rhombohedral germanium telluride, biaxially strained by -0.8% in the (10-10) plane / r²SCAN0 / calculated band gap 1.29 eV [measured: unstrained GeTe (distorted rock salt, R3m): band gap = 0.6 eV]
Ag2HgGeS2Te2 (C2, No. 5) / mBJ (remark: doubtful) / hole mass (harmonic mean over directions) 0.407 m_e
HfSc2Mn3Ge3 (Amm2) / vdW-DF-cx (remark: doubtful: it includes the strain energy of another functional's geometry) / formation energy -0.52 eV/atom
TiSn3Te4S4 (P2/m) / DFT-LDA / calculated band gap 0.00 eV
CsLuO2 (R-3m, No. 166), constrained to the CsLaO2 lattice / SG4 / calculated smallest direct gap 2.457 eV
CaMg5Bi4 (P-3m1) / PET-MAD-S 1.6 (machine-learned potential) / volume 29.2 Å³/atom
SnGeSi2O8 (Cmmm, No. 65) / GGA-PBEsol / formation energy -2.21 eV/atom
nickel disilicide (NiSi2) (Fm-3m, No. 225), biaxially strained by +1.2% in the (111) plane / HSE / lowest optical phonon at the zone centre (negative if imaginary) 295.8 cm⁻¹
Mg2HgCd3S3Te3 (P31m, No. 157) / DFT-LDA / volume 27.7 Å³/atom
SrPd2P2 (P4/mmm, No. 123) / DFT-LDA / volume 17.0 Å³/atom [measured: SrPd2P2 (I4/mmm): volume = 17.48 Å³/atom (diffraction)]
Hg4BeSe2Te3 (Imm2) / GGA-PBEsol / lowest optical phonon at the zone centre (negative if imaginary) 10.85 cm⁻¹
Hf2CrIn (Cmmm, No. 65) / DFT-LDA / calculated band gap 0.00 eV
Sc2In2AlN5 (R-3m), at 1.5 GPa / revTPSS / calculated band gap 1.41 eV
BaGeAs2O8 (C2/m, No. 12), biaxially strained by +0.5% in the (001) plane / DD-r²SCANH / calculated band gap 6.99 eV
VZnSe2 (P-4m2, No. 115), constrained to the VMnSe2 lattice / MS-B86bl / density of states within about 0.4 eV of the Fermi level 0.423 states/eV per atom / largest spin moment on one atom 2.245 μB
MgZrN2 (Pnma, No. 62), constrained to the MgTiN2 lattice / GGA-PBEsol / calculated smallest direct gap 1.204 eV
CaMg3Te4 (Pm-3m) / PET-OMAD-S (machine-learned potential) / bulk modulus 43 GPa
BaSrSi4 (Immm, No. 71) / GGA-PBEsol / formation energy -0.40 eV/atom
Zr2AuAl3 (R-3m, No. 166) / r²SCAN / density of states within about 0.2 eV of the Fermi level 0.668 states/eV per atom / Drude plasma energy (mean over directions) 2.914 eV / Drude plasma energy (in the basal plane) 2.906 eV / Drude plasma energy (along c) 2.929 eV / resistivity times mean free path, ρλ (mean over directions) 19.70 10⁻¹⁶ Ω m² / resistivity times mean free path, ρλ (in the basal plane) 20.16 10⁻¹⁶ Ω m²
CdHg4Se4Te (I-4m2, No. 119) / Stillinger-Weber (force field) / volume 29.1 Å³/atom
hexagonal-diamond germanium, relaxed from the hexagonal diamond structure / r²SCAN+D3(BJ) / energy relative to the diamond structure 19.02 meV/atom
La4S2TeSeH4 (C2/m, No. 12), under biaxial strain of +1.5% in the (010) plane, other dimensions fixed / r²SCAN / static dielectric constant 16.2
Hf2SnS2Se4 (P3m1, No. 156), under biaxial strain of +3% in the (0001) plane, other dimensions fixed / PET-OMAD-S+D3(BJ) (machine-learned potential) / energy relative to the unstrained cell 18.01 meV/atom / mean in-plane stress, positive in tension 4.102 GPa
V6CN2 (P-31m, No. 162) / GGA-PBEsol / density of states within about 0.2 eV of the Fermi level 0.530 states/eV per atom / shear modulus (Hill average) 141.4 GPa / Young's modulus (Hill average) 363.2 GPa / elastic constant C11 471.4 GPa / elastic constant C12 185.0 GPa / elastic constant C13 188.9 GPa
Sr2AsBr (R-3m, No. 166), under biaxial strain of +3.6% in the (0001) plane, other dimensions fixed / PBE0 / calculated band gap 2.65 eV
HfTiVN3 (Imm2, No. 44) / TM / formation energy -1.58 eV/atom
Ba2ZnGa (P4/mmm, No. 123) / mBEEF / volume 33.9 Å³/atom
Sr2ScWS3O3 (Cm, No. 8) / PET-OMAD-S (machine-learned potential) / shear modulus (Hill average) 46.63 GPa / Young's modulus (Hill average) 120.9 GPa / Poisson's ratio (Hill average) 0.296 / longitudinal speed of sound in a polycrystal 5.556 km/s / transverse speed of sound in a polycrystal 2.990 km/s / elastic Debye temperature 383.2 K
CsKNa2Te2 (P-3m1, No. 164) / GGA-PBEsol / electron effective mass 0.21 m_e
Li2InGaS4 (I-4) / optB88-vdW / volume 21.8 Å³/atom
Ta4CoP (I422, No. 97) / TM / density of states within about 0.2 eV of the Fermi level 0.494 states/eV per atom
MgZn3O2S2 (Pmm2, No. 25) / DFT-LDA / calculated band gap 1.07 eV